Simulation summary

| compound | space group | case | expt. | functional | remark | result |
|---|---|---|---|---|---|---|
| Ga2SeS | P-6m2 | - | - | PBE+D3 | - | arithmetic mean of the Voigt and Reuss shear moduli 23.14 GPa; VRH-averaged elastic modulus E 57.25 GPa; single-crystal elastic constant C11 99.53 GPa; single-crystal elastic constant C12 25.63 GPa; single-crystal elastic constant C13 9.98 GPa |
| LaCuOSe (lanthanum copper oxyselenide) | P4/nmm | [100] axis strained uniaxially by +2% | unstrained LaCuOSe (P4/nmm): c = 8.798 Å | PBEsol | - | length of lattice vector c 8.549 Å; density ρ 7.032 g/cm3; avg. NN distance r_NN 2.413 Å; min. Cu–1NN distance 2.476 Å; maximum distance from Cu to its first-shell neighbors 2.500 Å; average transverse strain -0.622 % |
| BaTiO3 | Amm2 | +3% uniaxial strain along [010] | unstrained BaTiO3 (orthorhombic, Amm2): static permittivity 800 (213 to 268 K, approximate, below 1e8 Hz) | PBE | - | ε_s 42 |
| Ti2NBr | P-6m2 | +2% (0001) biaxial strain | - | PBEsol | without LO-TO splitting | top zone-centre optical mode 417 cm-1 |
| Li3Zr2Ir3B | R3m | -2.25% strain along the [0001] axis, no transverse cell relaxation | - | PBEsol | - | density of electronic states g(E) within roughly 0.2 eV on either side of the Fermi level 0.570 states/eV per atom; strain energy E_s 5.834 meV atom⁻¹; applied uniaxial stress (σ > 0 for tension) -5.857 GPa |
| HgZnSTe | P3m1 | at 1.5 GPa | - | PBEsol | - | calculated band gap 0.0 eV |
| TaHf4C2N3 | R-3m | +0.8% (0001) biaxial strain | - | PBEsol | - | density of electronic states g(E) within roughly 0.2 eV on either side of the Fermi level 0.284 states/eV per atom; strain energy E_s 2.223 meV atom⁻¹; average in-plane stress (σ_xx + σ_yy)/2 (tensile > 0) 4.052 GPa |
| PdNiSi2 | Pmn21 | +1% biaxial (100) strain at constant perpendicular cell length | - | SevenNet-l3i5 (machine-learned potential) | - | strain energy E_s 2.756 meV atom⁻¹; average in-plane stress (σ_xx + σ_yy)/2 (tensile > 0) 3.172 GPa |
| beta-trisilicon tetranitride | P63/m | [1-100] axis strained uniaxially by +3.6% | Si3N4 (amorphous): electron mass 0.5 m_e (film, approximate value) | PBE | doubtful | m_e* 0.71 m_0 |
| WMoS2Se2 | P-6m2 | -3% (0001) biaxial strain | - | GFN1-xTB (tight binding) | doubtful: it relaxed to a cell whose proportions differ from the given one's by over 8% | mean atomic volume 17 Å^3/atom |
| Ge3Si3N8 | P-6 | -3% biaxial strain in the (0001) plane | - | PBE | - | calculated E_g^dir 3.553 eV |
| Sr2Mn2Zn5F18 | P-1 | - | - | PBE+U | - | formation energy from the elements -3.0 eV atom⁻¹ |
| AgCuHgI4 | P222 | -2% (001) biaxial strain | - | PBE | - | cell length a 6.149 Å; b-axis lattice constant 6.291 Å; length of lattice vector c 6.695 Å; density ρ 5.640 g/cm3; avg. NN distance r_NN 2.695 Å; min. Ag–1NN distance 2.856 Å |
| ZnTe (zinc telluride) | - | - | band gap 2.25 eV (sphalerite, at Γ) | GW (G₀W₀@PBEsol) | - | calculated band gap 2.2 eV |
| ScSr2TaO6 | Pmm2 | [100] axis strained uniaxially by +0.5% | - | PBE | - | mean atomic volume 14 Å^3/atom |
| In2GaP3 | Cmc21 | - | - | PBE0@PBE | - | calculated band gap 2.2 eV |
| Hf3ZrO8 | P-4m2 | - | - | PBEsol | - | mean atomic volume 11 Å^3/atom |
| BaSrZr2S6 | P-6m2 | - | - | PBE | - | lowest optical phonon frequency at Γ (imaginary shown as negative) -104.7 cm-1 |
| PbHfO3 (lead hafnium oxide) | P4mm | - | - | MACE-MPA-0 (machine-learned potential) | - | formation energy from the elements -2.7 eV atom⁻¹ |
| InAlAsSb | P3m1 | -0.75% (10-10) biaxial strain | - | PBEsol | - | lowest optical phonon frequency at Γ (imaginary shown as negative) 38.78 cm-1 |
| Fe2PtNi9 | Cmmm | - | - | EAM (force field) | - | mean atomic volume 11 Å^3/atom |
| Sn2BiTaO6 | R-3 | with the lattice vectors of Pb2BiTaO6 | - | PBEsol | - | m_e* 1.22 m_0 |
| Mo2SeS3 | - | nanosheet, in-plane ε_xx = ε_yy = +0.8% | - | PW91 | - | directionally averaged hole effective mass (harmonic mean) 0.424 m_0 |
| Cu2AuAg | Pmm2 | - | - | PBE | - | density of electronic states g(E) within roughly 0.2 eV on either side of the Fermi level 0.323 states/eV per atom; average v_F 9.109 10⁵ m/s |
| Ir2PtNiAl4 | Pm | - | - | SevenNet-0 (machine-learned potential) | - | bulk modulus B 174 GPa |
| LaPtIn | P-62m | - | - | MACE-MPA-0 (machine-learned potential) | - | single-crystal elastic constant C44 44.87 GPa; isotropic Poisson ratio (VRH) 0.317; longitudinal wave velocity of the polycrystalline aggregate 3.541 km/s; transverse acoustic velocity v_T in polycrystalline form 1.835 km/s; Θ_D (elastic) 211.0 K |
| Ta3WMo2 | Amm2 | [010] axis strained uniaxially by -0.75% | - | PET-OMat-S (machine-learned potential) | - | mean atomic volume 17 Å^3/atom |
| Ca2N (calcium subnitride) | R-3m | - | a = 3.62 Å | PBEsol | - | density ρ 2.247 g/cm3; avg. NN distance r_NN 2.401 Å; cell length a 3.557 Å; length of lattice vector c 19.05 Å; ⟨d_NN⟩ (Ca site, 3-fold coordination) 2.401 Å |
| GaAlN2 | Pmn21 | - | - | PET-OMat-S (machine-learned potential) | - | arithmetic mean of the Voigt and Reuss shear moduli 117.9 GPa; VRH-averaged elastic modulus E 290.3 GPa; isotropic Poisson ratio (VRH) 0.231; H_V (empirical estimate) 17.80 GPa; longitudinal wave velocity of the polycrystalline aggregate 8.533 km/s; transverse acoustic velocity v_T in polycrystalline form 5.045 km/s |
| Sn5CuO6 | Pmm2 | - | - | PBE+D3(BJ) | - | formation energy from the elements -1.2 eV atom⁻¹ |
| SnMgO2 | - | nanosheet | - | PBEsol | - | m_e* 0.76 m_0 |
| AlB5N6 | Amm2 | - | - | GFN1-xTB (tight binding) | doubtful: it relaxed to a cell whose proportions differ from the given one's by over 8% | calculated E_g^dir 1.787 eV |